1. Co3Al2Si3O12 in Ia-3d: HSEsol spin moment of cobalt 2.68 μB
2. Co2MnSn in Fm-3m: HSE06+D3 spin moment of cobalt 1.69 μB, spin moment of manganese 3.96 μB [experiment: ordered moment 0.75 μB (L2_1, for Co), ordered moment 3.6 μB (L2_1, for Mn)]
3. α-cobalt(II) iodide: vdW-DF-cx spin moment of cobalt 0.92 μB
4. hcp Co in P63/mmc: DFT (LDA) spin moment of cobalt 1.56 μB [experiment: ordered moment 1.71 μB (powder, for Co)]